When cassiterite (SnO2) (+1% biaxial strain in the (110) plane) is calculated with r2SCAN, the a-axis lattice constant is 4.775 Å, the c-axis length is 3.233 Å, the density is 6.792 g/cm^3, the average distance from each atom to its closest neighbor is 2.067 Å, the smallest first-neighbour distance of tin is 2.056 Å and the distance from tin to the furthest atom in its first coordination sphere is 2.085 Å. Experimentally, unstrained SnO2 (P42/mnm) has a = 4.74 Å. Experimentally, unstrained SnO2 (tetragonal, P42/mnm) has a density of 6950 kg/m³ (293 K).

When Mo4SSe5Te2 (P3m1) (+1.6% biaxial strain in the (0001) plane, other dimensions held) is calculated with PBE+D3(BJ), the average distance from each atom to its closest neighbor is 2.551 Å, the smallest first-neighbour distance of molybdenum is 2.432 Å and the distance from molybdenum to the furthest atom in its first coordination sphere is 2.711 Å.

When Ti2Ga2SnGe (P4mm) (+0.5% uniaxial strain along [110]) is calculated with PBEsol, the mean atomic volume is 17.6 Å3/atom.

When Hf5CuSn3 (P63/mcm) (+2.4% uniaxial strain along [0001], other dimensions held) is calculated with PBEsol, the DOS near EF (about ±0.4 eV) is 0.734 states/eV per atom, the strain energy is 7.954 meV atom⁻¹ and the uniaxial normal stress (compression negative) is 5.312 GPa.

When NiMo (P2/m) is calculated with PBEsol, the mean atomic volume is 12.9 Å3/atom.

We ran rev-vdW-DF2 on W2Ti2STe7 (Cm) and found that its DOS near EF (about ±0.4 eV) is 0.734 states/eV per atom.

When a free-standing 2D crystal of HfSTe is calculated with PBEsol, the DOS near EF (about ±0.2 eV) is 0.201 states/eV per atom.

We ran PBEsol on Ge2ZrTiO6 (Pmm2) and found that its E_form is -2.30 eV/atom.

We ran rev-vdW-DF2 on WHfS4 (P-6m2) (+0.8% biaxial strain in the (0001) plane) and found that its mean atomic volume is 20.0 Å3/atom.

We ran PW91 on a free-standing 2D crystal of ReMoSe4 and found that its DOS near EF (about ±0.2 eV) is 0.425 states/eV per atom.

We ran LDA on MnCoNi6 (R-3m) and found that its net spin moment is 0.94 Bohr magnetons per atom.

We ran HSE06@PBE on AlNbO4 (P21/c) and found that its theoretical E_gap is 3.61 eV.

When δ3-MoN is calculated with PBE+D2 (remark: doubtful: it includes the strain energy of another functional's geometry), the E_form is -0.56 eV/atom. In the lab, MoN (phase not stated) shows a formation enthalpy of -70 kJ/mol.

We ran PBEsol+D3(BJ) on SC16 GaAs and found that its ΔE relative to the NiAs-type structure is -139.7 meV atom⁻¹.

When GdMn2Co9Ni (Imm2) is calculated with PBE+U, the mean atomic volume is 12.6 Å3/atom.

When Ba2ZrSnO6 (P4/mmm) (-0.5% biaxial strain in the (001) plane) is calculated with rSCAN, the electron band mass is 0.33 m0.

We ran PBEsol on RuCo2PdSi8 (Pmmm) (at 12 GPa) and found that its a-axis lattice constant is 3.685 Å, its b lattice parameter is 5.743 Å, its c-axis length is 7.350 Å, its density is 5.872 g/cm^3 and its average distance from each atom to its closest neighbor is 2.276 Å.

We ran PBEsol on SiO2 (Pccn) (-0.8% biaxial strain in the (100) plane) and found that its mean atomic volume is 13.7 Å3/atom. As measured, unstrained SiO2 (P3121) has a volume of 12.58 Å³/atom (diffraction).

We ran r2SCAN on SiC (Cm) and found that its DOS near EF (about ±0.2 eV) is 0.096 states/eV per atom.

When K4Cl3Br (R-3m) (+2% biaxial strain in the (0001) plane) is calculated with PBEsol, the electron band mass is 0.42 m0.

We ran GFN1-xTB (tight binding) on Ge2C (P-3m1) and found that its mean atomic volume is 17.8 Å3/atom.

We ran PBE on TiW5N6 (P-31m) and found that its density is 14.40 g/cm^3, its average distance from each atom to its closest neighbor is 2.175 Å, its a-axis lattice constant is 4.936 Å, its c-axis length is 5.742 Å and its ⟨d⟩ from the Ti site to its 6 NNs is 2.167 Å.

When Ga4PAsSb2 (Cm) (+1.6% biaxial strain in the (001) plane, other dimensions held) is calculated with SevenNet-0 (machine-learned potential), the strain energy is 4.223 meV atom⁻¹ and the average in-plane normal stress (+ tensile, − compressive) is 1.577 GPa.

When PbTiCSn (P3m1) is calculated with SCAN (remark: doubtful: it includes the strain energy of another functional's geometry), the E_form is 0.47 eV/atom.